{"formula": "Pb3Cd2Se5", "sg": "C2/m", "case": "+1% biaxial strain in the (001) plane", "xc": "r2SCAN", "computed lowest direct band-gap energy E_dir [eV]": 1.469}
{"formula": "Bi2SbTe3", "sg": "P3m1", "xc": "PBE0@PBE", "remark": "doubtful: the step to a band edge, which was taken from another method's bands, may not hold here", "computed lowest direct band-gap energy E_dir [eV]": 0.557}
{"formula": "Al2 Ga3 In1 N6", "sg": "Cm, No. 8", "case": "+1% biaxial strain parallel to (001)", "xc": "mBJ", "computed lowest direct band-gap energy E_dir [eV]": 2.695}
{"formula": "InGa5N6", "sg": "Cm", "case": "+2% uniaxial strain along [001]", "xc": "PBEsol", "computed lowest direct band-gap energy E_dir [eV]": 1.052}
{"formula": "cubic cadmium telluride", "sg": "F4̄3m, No. 216", "case": "+3% (111) biaxial strain, out-of-plane dimension fixed", "experiment": "unstrained CdTe (zinc blende, F-43m): band gap 1.5 eV", "xc": "HSE06", "computed lowest direct band-gap energy E_dir [eV]": 1.134}
{"formula": "cubic hafnium oxide", "experiment": "HfO2 (monoclinic, P21/c): smallest direct gap 5.61 eV (powder, 300 K, diffuse reflectance)", "xc": "GW (G0W0@PBE)", "computed lowest direct band-gap energy E_dir [eV]": 5.185}
{"formula": "Mg5 O7 Zn2", "sg": "C2/m, No. 12", "xc": "HSE03", "computed lowest direct band-gap energy E_dir [eV]": 5.057}
{"formula": "Cd1 F4 Mg1", "sg": "Cmmm, No. 65", "case": "+0.5% biaxial strain parallel to (001)", "xc": "PBEsol", "computed lowest direct band-gap energy E_dir [eV]": 4.284}
{"formula": "Ga3 N1 P2", "sg": "Cc, No. 9", "case": "-2.4% uniaxial strain parallel to [010]", "xc": "HSE06@PBE", "computed lowest direct band-gap energy E_dir [eV]": 1.815}
{"formula": "In1 Nb1 S4", "sg": "Cmmm, No. 65", "case": "at a pressure of 2 GPa", "xc": "rSCAN", "remark": "doubtful: the gap is so narrow that the bands may be crossed or inverted", "computed lowest direct band-gap energy E_dir [eV]": 0.396}
{"formula": "Ge3 S1 Se3 Sn1", "sg": "Pm, No. 6", "xc": "HSE06@PBE", "computed lowest direct band-gap energy E_dir [eV]": 1.392}
{"formula": "chalcopyrite BeSnAs₂", "case": "+1% uniaxial strain parallel to [110]", "xc": "r2SCAN", "computed lowest direct band-gap energy E_dir [eV]": 1.111}